Computed values

MgPd5P (P4/mmm) / r2SCAN meta-GGA / net magnetization: 0.0 Bohr magnetons per atom
Y₂Ni₃Si₅ (Ibam) / r2SCAN meta-GGA / net magnetization: 0.0 Bohr magnetons per atom
CrVO4-type titanium(III) orthophosphate (Cmcm) / r2SCAN+U / net magnetization: 0.0 Bohr magnetons per atom
delafossite copper(I) ferrite / HSE06 hybrid DFT / net magnetization: 1.2 Bohr magnetons per atom [observed: saturation moment per atom = 1.25 μB (delafossite, rhombohedral, powder, in a saturating field, 8 K, pulsed-field magnetization)]
Nd₂Mn₃Cu₉As₇ (P6̄) / r2SCAN meta-GGA (remark: 4f moments left out; the magnetic order is undecided) / net magnetization: 0.2 Bohr magnetons per atom
pyrochlore LHO / HSEsol / net magnetization: 0.0 Bohr magnetons per atom
GdGaO3 (Pnma) / HSE06 hybrid DFT / net magnetization: 0.0 Bohr magnetons per atom
Pd₃Ag₅ (Cmmm) / r2SCAN+rVV10 / net magnetization: 0.0 Bohr magnetons per atom
LiNiRhF₆ (P4₂nm) / r2SCAN+U / net magnetization: 0.0 Bohr magnetons per atom
6H-Ba₃SrTa₂O₉ / HSE06 hybrid DFT / net magnetization: 0.0 Bohr magnetons per atom
Ca4Ti3O10 (Pbca) / r2SCAN+rVV10 / net magnetization: 0.0 Bohr magnetons per atom
5H-CaAlSi (P6̄m2) / r2SCAN meta-GGA / net magnetization: 0.0 Bohr magnetons per atom
lithium iodate (P6₃) / r2SCAN meta-GGA / net magnetization: 0.0 Bohr magnetons per atom
Ca₂OS (Pmmn) / HSE06 hybrid DFT / net magnetization: 0.0 Bohr magnetons per atom
La₂Ni₄ZnSi₃ (P4mm) / r2SCAN meta-GGA (remark: the magnetic order is undecided) / net magnetization: 0.1 Bohr magnetons per atom
Ta₅Ge₃B (P6₃/mcm) / r2SCAN meta-GGA / net magnetization: 0.0 Bohr magnetons per atom
CaMgS2 (R-3m) / r2SCAN+rVV10 / net magnetization: 0.0 Bohr magnetons per atom
strontium dialuminate (C2/c) / HSE06 hybrid DFT / net magnetization: 0.0 Bohr magnetons per atom
MoRe₃ (Fm3̄m) / r2SCAN meta-GGA / net magnetization: 0.0 Bohr magnetons per atom
Cd₂GeS₄ (I4̄2m) / r2SCAN+rVV10 / net magnetization: 0.0 Bohr magnetons per atom
Ca3NF3 (Pm-3m) / r2SCAN+rVV10 / net magnetization: 0.0 Bohr magnetons per atom
Zr₃AsTe₃ (R3m) / r2SCAN+rVV10 / net magnetization: 0.1 Bohr magnetons per atom
LiSrGe₂ (Pnma) / r2SCAN meta-GGA / net magnetization: 0.0 Bohr magnetons per atom
TlBi3O4Br2 (Amm2) / r2SCAN meta-GGA / net magnetization: 0.0 Bohr magnetons per atom
BaNi₂(AsO₄)₂ (R3̄) / r2SCAN+U / net magnetization: 0.0 Bohr magnetons per atom
LuPdGa (Pnma) / r2SCAN meta-GGA / net magnetization: 0.0 Bohr magnetons per atom
Ti2V3C4 (C2/m) / r2SCAN meta-GGA / net magnetization: 0.0 Bohr magnetons per atom
Cu₂CdGeTe₃Se (Cm) / HSE06 hybrid DFT / net magnetization: 0.0 Bohr magnetons per atom
K₃FeO₃ (C2/m) / r2SCAN meta-GGA / net magnetization: 0.0 Bohr magnetons per atom
cadmium carbodiimide (R3̄m) / optB86b-vdW / net magnetization: 0.0 Bohr magnetons per atom
Cu₂CdSiSe₂S₂ (C2) / r2SCAN meta-GGA / net magnetization: 0.0 Bohr magnetons per atom
BaC₆ (P6₃/mmc) / r2SCAN meta-GGA / net magnetization: 0.0 Bohr magnetons per atom